Formula	Symmetry	System	Method	Remark	Result	observed
CaAl2O4	P21/m, no. 11	Re_Al defect (site 1 of 2), 1 in 8	r2SCAN+rVV10	-	total magnetization of the cell 2 Bohr magnetons	-
chalcopyrite ZnSnAs2	-	Mg_Sn defect, 1 in 8	r2SCAN+rVV10	-	calculated width of the largest electronic gap close to E_F 0.417 eV; calculated HOMO-LUMO gap 0.000 eV	undoped ZnSnAs2 (I-42d): band gap = 0.59 eV (single crystal)
MgSc2Sn2	P4/mbm, no. 127	-	PBEsol	-	density of states within about 0.4 eV of the Fermi energy 0.523 states/eV per atom	-
La	-	(0001) film, about 15 Å thick, with Ce for the outermost La	PBEsol	doubtful	density of states within about 0.2 eV of the Fermi energy 3.873 states/eV per atom	-
CaCoTeO5(110) surface	C2/c, no. 15	10.1 Å film	r2SCAN	-	surface energy per unit area 0.83 J/m^2	-
Ca3Sn	P63/m, no. 176	V_Sn^0 defect, 24-atom cell	r2SCAN+D3(BJ)-ATM+SOC	-	density of states within about 0.4 eV of the Fermi energy 0.623 states/eV per atom	-
LuHCl	-	O_H defect in a sheet, 1 in 8	r2SCAN+rVV10	doubtful: the moment doesn't fit the electron count, so bands are partly filled on this k-mesh	total magnetization of the cell 0.556 Bohr magnetons; maximum atom-resolved spin moment 0.030 Bohr magnetons	-
Mg2Cd3Se5	I-4m2, no. 119	-	DD-PBE0	-	calculated width of the largest electronic gap close to E_F 2.493 eV; calculated HOMO-LUMO gap 2.493 eV	-
CoAuCu4Sn6	C2/m, no. 12	-	SevenNet-0 (machine-learned potential)	-	lowest zone-centre optic mode frequency (negative when imaginary) 43.24 cm^-1	-
YMn2B2	I4/mmm, no. 139	-	PBEsol	-	enthalpy of formation -0.41 eV atom⁻¹	-
Rh3Sn	P63/mmc, no. 194	Rh_Sn^0 defect, 24-atom cell, Sn-rich	HSE06	doubtful: it includes the strain energy of another functional's geometry	formation energy 3.04 eV	-
KOsF6(11-20) surface	R-3, no. 148	7.5 Å film	vdW-DF-C09	-	ionization potential 7.11 eV	-
ZrTi3Sb2P2	P3m1, no. 156	Zr_Sb^0 defect (next to 3 Ti and 3 Zr), 32-atom cell	MS-PBEl	-	density of states within about 0.4 eV of the Fermi energy 0.563 states/eV per atom	-
MnFeAl2(100) surface	I-4m2, no. 119	3.6 Å film	r2SCAN	doubtful: it includes the strain energy of another functional's geometry	surface energy per unit area 2.21 J/m^2	-
YNb2B6	P6/mmm	(10-10) surface, 14.1 Å film	r2SCAN	-	calculated E_gap 0.00 eV	-
Zn3Cd3SnGe5As12	P1	-	r2SCAN	doubtful: the gap is so narrow that the bands may be inverted	conduction-band effective mass 0.02 m0	-
Sc6CuTe2	P-62m, no. 189	-	rMS-RPBEl	-	density of states within about 0.4 eV of the Fermi energy 1.040 states/eV per atom	-
Pt	-	Si_Pt defect, 1 in 27	TM	-	density of states within about 0.4 eV of the Fermi energy 1.327 states/eV per atom	-
Co5Ga4Al(101) surface	P4/mmm, no. 123	5.6 Å film	HSE06	-	density of states within about 0.2 eV of the Fermi energy 0.228 states/eV per atom; degree of spin polarisation around E_F 1.57 %; maximum atom-resolved spin moment 1.820 Bohr magnetons	-
MgAgSn(110) surface	F-43m, no. 216	18.2 Å film	HSE06	-	calculated E_gap 0.00 eV	-
HfZrTi2S8	C2/m, no. 12	sheet, 2 layers	r2SCAN+D3(BJ)	-	CBM depth below vacuum 5.72 eV	-
Ti4GeC2P	P-6m2, no. 187	V_C^0 defect, 32-atom cell	r2SCAN	-	density of states within about 0.4 eV of the Fermi energy 0.446 states/eV per atom	-
Ti2Pd2Au2InAl	P-4m2, no. 115	Au_Ti^0 defect (8-fold site), 32-atom cell	HISS	doubtful: the average over energy may be far from the value at the Fermi level itself, and can even change the other way	density of states within about 0.4 eV of the Fermi energy 0.338 states/eV per atom	-
Co2PdSe4	C2/m, no. 12	-	PET-OMat-S (machine-learned potential)	-	aggregate shear-wave velocity V_S 2.018 km s⁻¹; Debye characteristic temperature from elastic data 257.1 K	-
bridgmanite (MgSiO3)	-	Fe_Mg defect, 1 in 8	HSE06	-	ΔE_sub 2.92 eV	-
Pb3Se2Te	P2/m	-	HSE06	-	enthalpy of formation -0.55 eV atom⁻¹	-
Ta2Mo3	I4/mmm, no. 139	V_Mo^0 defect (14-fold site), 25-atom cell, Mo-rich	r2SCAN+D3(BJ)+SOC	doubtful: it includes the strain energy of another functional's geometry	formation energy 4.44 eV	-
HfTaSi	-	(100) film, about 11 Å thick (on the ordered crystal's own axes), with Mo for the outermost Ta	HSE06	-	density of states within about 0.2 eV of the Fermi energy 0.500 states/eV per atom	-
RuIr2Co2	P-3m1, no. 164	-	r2SCAN	doubtful: it includes the strain energy of another functional's geometry	enthalpy of formation 0.03 eV atom⁻¹	-
Co2PdNi4	R3m, no. 160	-	PBEsol	-	average volume per atom 11.1 Å3/atom	-
MgBi4O8	P1	-	HSE06	doubtful	calculated width of the largest electronic gap close to E_F 1.863 eV	-
Mo3VSeTe7	P3m1, no. 156	Br_Te defect (site 6 of 7), 1 in 21	rVV10	doubtful	ΔE_sub -0.91 eV	-